Formula	Symmetry	Case	Theory	Result	measured
SrAu5	P6/mmm	-0.75% [0001] uniaxial strain	LDA	density of states within about 0.2 eV of the Fermi energy 0.330 states/eV per atom; E(ε) − E(0) 0.890 meV/atom; stress along the uniaxial loading direction (positive for tension) -1.178 GPa	-
Nb3Te4	P63/m	-	r2SCAN	atomic volume 26.5 Å3/atom	volume 25.69 Å³/atom (diffraction)